Simulation summary

1. chalcopyrite SnCdAs2 [I-42d]: DFT (r2SCAN) lattice constant a 6.144 Å, c-axis length 12.03 Å, ρ 5.574 g/cm³, mean NN distance 2.634 Å, shortest bond length from As to its first coordination sphere 2.626 Å, longest As–X distance (X = first-shell neighbor) 2.658 Å; vs measured: a = 6.099, c = 11.926 Å (chalcopyrite, powder XRD), density = 5.72 g/cm³ (chalcopyrite)
2. ZnAgPO4 [I-4], (001) in-plane biaxial strain of +1.6%: r2SCAN+D3(BJ) E_strained − E_unstrained 1.052 meV atom⁻¹, average in-plane stress (σxx + σyy)/2 (tensile > 0) 0.767 GPa